{"compound": "NaAu3S2", "space_group": "C2/m, No. 12", "method": "HSE06@PBE", "theoretical energy gap [eV]": 1.80}
{"compound": "ordered SrHf0.5Ti0.5O3", "space_group": "Amm2, No. 38", "method": "PBEsol", "minimum optical phonon frequency ω_min at the Γ point (imaginary modes negative) [cm^-1]": 72.89}
{"compound": "Pt3NiGeSi3", "space_group": "Pm, No. 6", "method": "PBE", "E_form [eV atom⁻¹]": -0.57}
{"compound": "Hf2CN", "space_group": "R-3m, No. 166", "system": "-3% biaxial strain in the (0001) plane", "method": "PBE", "mean density of states in a window of roughly ±0.2 eV centred on EF [states/eV per atom]": 0.228, "average vF [10⁵ m/s]": 8.926}
{"compound": "PbSi2N4", "space_group": "P2_1/m, No. 11", "method": "GFN1-xTB (tight binding)", "bulk modulus [GPa]": 104}
{"compound": "indium oxide (In2O3)", "space_group": "Pnma, No. 62", "method": "HSE06@PBE", "theoretical energy gap [eV]": 1.48, "measured": "In2O3 (phase not stated): optical gap 3.7 eV (direct)"}
{"compound": "Ag3Sb", "space_group": "Pm-3m, No. 221", "system": "at 20 GPa", "method": "PBEsol", "cell length a [Å]": 4.018, "volumetric mass density [g/cm3]": 11.40, "average nearest-neighbor distance [Å]": 2.841, "d_min(Sb–first shell) [Å]": 2.841, "longest center-to-vertex distance in the Sb coordination polyhedron [Å]": 2.841, "volumetric strain [%]": -12.70, "measured": "Ag3Sb (dyscrasite) at ambient pressure: density 9.7 g/cm³"}
{"compound": "PtNi3GeSi3", "space_group": "Pm, No. 6", "system": "-1.5% uniaxial strain along [001]", "method": "r²SCAN", "mean density of states in a window of roughly ±0.2 eV centred on EF [states/eV per atom]": 0.285, "E_strained − E_unstrained [meV per atom]": 1.518, "σ_uniaxial (tensile > 0) [GPa]": -2.467}
{"compound": "NaTlO", "space_group": "P6_3mc, No. 186", "system": "+0.5% biaxial strain in the (0001) plane", "method": "PBEsol+D3(BJ)", "theoretical energy gap [eV]": 0.85}
{"compound": "RbK2Mn2F7", "space_group": "I4/mmm, No. 139", "method": "MACE-MPA-0 (machine-learned potential)", "remark": "not the ground state", "minimum optical phonon frequency ω_min at the Γ point (imaginary modes negative) [cm^-1]": 60.92}
{"compound": "K2PbCuCl6", "space_group": "Fm-3m, No. 225", "system": "at 0.5 GPa", "method": "MACE-MPA-0 (machine-learned potential)", "mean atomic volume [Å3/atom]": 28.3}
{"compound": "AuSiAs", "space_group": "F-43m", "method": "r²SCAN", "mean atomic volume [Å3/atom]": 19.8}
{"compound": "Ti2N2O", "space_group": "Cmc2_1, No. 36", "method": "PBEsol", "theoretical smallest valence-to-conduction band gap at the same k-point [eV]": 2.164}
{"compound": "GaAlSe3", "space_group": "Pmn2_1, No. 31", "method": "MACE-MPA-0+D3(BJ) (machine-learned potential)", "remark": "without LO-TO splitting", "ω_max(Γ) [cm^-1]": 400}
{"compound": "LiPtIn2", "space_group": "Fm-3m, No. 225", "method": "optB86b-vdW", "remark": "without LO-TO splitting", "ω_max(Γ) [cm^-1]": 298}
{"compound": "BaMgHfTiO6", "space_group": "F-43m, No. 216", "method": "PBE", "remark": "doubtful", "orientationally averaged effective hole mass (harmonic average) [mₑ]": 1.337}
{"compound": "hP12-tungsten diboride", "method": "PBEsol", "cell length a [Å]": 3.003, "unit-cell edge length c [Å]": 13.94, "volumetric mass density [g/cm3]": 12.54, "average nearest-neighbor distance [Å]": 1.933, "measured": "a = 2.984, c = 13.886 Å (polycrystal, powder XRD); WB2 (hexagonal): density 12.75 g/cm³"}
{"compound": "Ga4TeSe2S", "space_group": "P3m1", "method": "MACE-MPA-0+D3(BJ) (machine-learned potential)", "E_form [eV atom⁻¹]": -0.53}
{"compound": "ordered Ga0.5In0.5P0.5Sb0.5", "space_group": "R3m, No. 160", "system": "+0.8% uniaxial strain along [0001]", "method": "rev-vdW-DF2", "E_strained − E_unstrained [meV per atom]": 0.486, "σ_uniaxial (tensile > 0) [GPa]": 0.765}
{"compound": "MoReSe4", "system": "two-dimensional crystal", "method": "r²SCAN", "mean density of states in a window of roughly ±0.2 eV centred on EF [states/eV per atom]": 0.463}
{"compound": "rutile germanium dioxide", "system": "+1.2% biaxial strain in the (001) plane", "method": "r²SCAN", "theoretical energy gap [eV]": 2.10, "measured": "unstrained GeO2 (rutile, P42/mnm): band gap 4.6 eV"}
{"compound": "Ir2PtRuSi4", "space_group": "Pm, No. 6", "method": "vdW-DF-C09", "E_form [eV atom⁻¹]": -0.65}
{"compound": "PtCdSi", "space_group": "F-43m, No. 216", "method": "AM05", "mean density of states in a window of roughly ±0.2 eV centred on EF [states/eV per atom]": 0.424, "average vF [10⁵ m/s]": 9.566}
{"compound": "Pb2ZnS2Se", "space_group": "P3m1, No. 156", "method": "PET-OMAD-S (machine-learned potential)", "mean atomic volume [Å3/atom]": 22.9}